Calculated properties

## orthorhombic CsSmGeSe4 (space group P212121, No. 19)
B3LYP results
unit-cell parameter a: 7.008 Å
cell length b: 7.292 Å
unit-cell edge length c: 19.137 Å
lab value: a = 6.707, b = 7.067, c = 18.334 Å (298 K, diffraction, on the paper's own axes)

## pyrite-type RuS2 (space group Pa-3)
r2SCAN-L results
unit-cell parameter a: 5.662 Å
lab value: a = 5.6 Å (pyrite, 298 K, X-ray diffraction)

## CuHg(SeO3)2 (space group P21/c)
rev-vdW-DF2 results
unit-cell parameter a: 7.646 Å
cell length b: 10.490 Å
unit-cell edge length c: 7.417 Å
β: 94.33 deg

## LiNiPO4 (space group Pnma)
AM05 results
unit-cell parameter a: 9.977 Å
cell length b: 5.844 Å
unit-cell edge length c: 4.678 Å
lab value: a = 10.02 Å (olivine, orthorhombic Pnma, Pnma setting, on the paper's own axes)

## alpha-Ca
vdW-DF3-opt2 results
unit-cell parameter a: 5.440 Å
lab value: a = 5.56 Å (α, fcc, 298 K)

## TlAsSe2 (space group P21/c)
PBE+D3 results
unit-cell parameter a: 6.213 Å
cell length b: 23.563 Å
unit-cell edge length c: 12.356 Å
β: 108.39 deg

## inverse spinel Fe2TiO4 (space group Imma, No. 74)
DFT (PBE) results
unit-cell parameter a: 5.867 Å
cell length b: 6.020 Å
unit-cell edge length c: 8.572 Å

## orthorhombic Pb3(B3O7)(NO3) (space group Pnma, No. 62)
optB88-vdW results
unit-cell parameter a: 10.406 Å
cell length b: 8.067 Å
unit-cell edge length c: 11.119 Å
lab value: a = 10.348, b = 7.891, c = 11.212 Å (293 K, diffraction, on the paper's own axes)

## inverse spinel MgIn2S4 (space group Imma, No. 74)
optB86b-vdW results
unit-cell parameter a: 7.672 Å
cell length b: 7.591 Å
unit-cell edge length c: 10.742 Å

## monoclinic B2S3 (space group P21/c)
HSE06+D3 results
unit-cell parameter a: 3.906 Å
cell length b: 10.663 Å
unit-cell edge length c: 18.527 Å
β: 97.92 deg

## Ni2MnIn (space group Fm-3m)
r2SCAN meta-GGA results
unit-cell parameter a: 6.027 Å
lab value: a = 6.071 Å (L2_1, X-ray diffraction)

## Na2In2GeS6 (space group Cc)
r2SCAN meta-GGA results
unit-cell parameter a: 12.163 Å
cell length b: 7.944 Å
unit-cell edge length c: 12.413 Å
β: 108.66 deg
lab value: a = 12.165, b = 7.821, c = 12.236 Å (single crystal, 293 K, single-crystal X-ray diffraction, on the paper's own axes)

## monoclinic NbS2Cl2 (space group C2/m, No. 12)
r2SCAN meta-GGA results
unit-cell parameter a: 6.317 Å
cell length b: 11.140 Å
unit-cell edge length c: 7.008 Å
β: 110.75 deg
lab value: a = 6.278, b = 11.091, c = 6.693 Å (crystal structure determination, on the paper's own axes)

## monoclinic CuMnO2 (space group C2/m, No. 12)
BLYP results
unit-cell parameter a: 5.914 Å
cell length b: 2.912 Å
unit-cell edge length c: 5.965 Å
β: 104.20 deg
lab value: a = 5.592, b = 2.883, c = 5.892 Å (on the paper's own axes)

## Pb3O4 (space group P42/mbc)
vdW-DF2 results
unit-cell parameter a: 9.192 Å
unit-cell edge length c: 6.945 Å
lab value: a = 8.82, c = 6.59 Å (minium)

## tetragonal Ni3P
PBE0 results
unit-cell parameter a: 8.837 Å
unit-cell edge length c: 4.315 Å
lab value: a = 8.95, c = 4.386 Å (powder, X-ray diffraction)

## orthorhombic Re2P (space group Pnma, No. 62)
revPBE results
unit-cell parameter a: 5.578 Å
cell length b: 2.964 Å
unit-cell edge length c: 10.136 Å
lab value: a = 5.54, b = 2.939, c = 10.04 Å (diffraction, on the paper's own axes)

## monoclinic CeMoO4Cl (space group Pc, No. 7)
r2SCAN+D3 results
remark: D3 may have made this false
unit-cell parameter a: 9.529 Å
cell length b: 5.800 Å
unit-cell edge length c: 7.872 Å
β: 90.03 deg

## β-K3AlF6
BLYP results
unit-cell parameter a: 13.663 Å
unit-cell edge length c: 8.811 Å

## trippkeite CuAs2O4
BLYP results
remark: it relaxed far from the starting structure
unit-cell parameter a: 9.923 Å
unit-cell edge length c: 5.744 Å
lab value: a = 8.57 Å (trippkeite, X-ray powder diffraction)

## α-BaZn2As2 (space group Pnma)
r2SCAN meta-GGA results
unit-cell parameter a: 10.052 Å
cell length b: 4.255 Å
unit-cell edge length c: 10.892 Å
lab value: a = 10.01, b = 4.246, c = 10.91 Å (diffraction, on the paper's own axes)

## Co2VGa (space group Fm-3m)
revPBE results
unit-cell parameter a: 5.797 Å
lab value: a = 5.779 Å

## monoclinic Nd2Ti2O7 (space group P21, No. 4)
r2SCANh results
unit-cell parameter a: 7.655 Å
cell length b: 5.477 Å
unit-cell edge length c: 13.075 Å
β: 98.49 deg
lab value: a = 7.675, b = 5.466, c = 13.005 Å (monoclinic layered perovskite, ceramic, X-ray diffraction, on the paper's own axes)

## type-II clathrate Na3Si17
DFT (PBEsol) results
unit-cell parameter a: 14.687 Å
lab value: a = 14.712 Å (clathrate-II, 300 K, synchrotron powder XRD)